1. orthorhombic AsN (Cmc21): rev-vdW-DF2 volume 14.9 Å^3/atom
2. matlockite PbFCl (P4/nmm): SevenNet-0 (machine-learned potential) volume 21.1 Å^3/atom [experiment: volume 20.32 Å³/atom (diffraction)]
3. Al (Fm-3m): EAM (force field) volume 16.6 Å^3/atom [experiment: volume 16.60 Å³/atom (diffraction)]
4. tetragonal AlGaAs2 (P4/mmm): GFN1-xTB (tight binding) volume 17.9 Å^3/atom
5. monoclinic LiAg3Cl4 (C2/m): PET-OMat-S+D3(BJ) (machine-learned potential) volume 19.8 Å^3/atom
6. orthorhombic Sc3InAlN5 (Imm2): DFT (PBEsol) volume 11.0 Å^3/atom
7. WMoS4 (P-6m2): optB88-vdW volume 18.3 Å^3/atom
8. CuPt-ordered InGaP2 (R3m): PET-OMat-S (machine-learned potential) volume 23.6 Å^3/atom
9. cubic KNaSe (F-43m): DFT-LDA volume 30.1 Å^3/atom [experiment: KNaSe (Pnma): volume 28.00 Å³/atom (diffraction)]
10. tetragonal AgCuSn (I4/mmm): DFT (PBEsol) volume 17.8 Å^3/atom
11. orthorhombic Hf3CN2 (Immm): MACE-MPA-0 (machine-learned potential) volume 11.9 Å^3/atom
12. monoclinic CoNiGeSi (P21): DFT (PBE) volume 11.9 Å^3/atom
13. wurtzite AlAs (P63mc): DFT (PBEsol) (remark: doubtful) volume 23.0 Å^3/atom [experiment: AlAs (F-43m): volume 22.67 Å³/atom (diffraction)]
14. cubic CuNi3 (Pm-3m): DFT (PBEsol) volume 10.6 Å^3/atom
15. B11 TiCu: DFT (PBE) volume 14.5 Å^3/atom [experiment: volume 14.22 Å³/atom (diffraction)]
16. tetragonal KNaGa3 (I4/mmm): PET-MAD-S 1.6 (machine-learned potential) volume 25.3 Å^3/atom
17. CsKNb2O6 (P4/mmm): MACE-MPA-0 (machine-learned potential) volume 14.0 Å^3/atom
18. monoclinic Sn2Si4C5Ge (Cm): DFT-LDA volume 13.0 Å^3/atom
19. monoclinic WAs2 (C2/m): DFT (PBE) volume 17.3 Å^3/atom
20. zinc-blende SnGe: DFT (PBEsol) volume 28.8 Å^3/atom
21. Pt6Li6Zn2SnGe (Fmm2): DFT (PBEsol) volume 14.5 Å^3/atom
22. monoclinic Sc3Ga2N5 (C2/m): PET-OMAD-S+D3(BJ) (machine-learned potential) volume 10.3 Å^3/atom
23. CdHg3S4 (P-43m): DFT (PBE) volume 26.1 Å^3/atom
24. hexagonal LaCuOS (P-6m2): DFT (PBE) volume 20.5 Å^3/atom [experiment: LaCuOS (P4/nmm): volume 17.00 Å³/atom (diffraction)]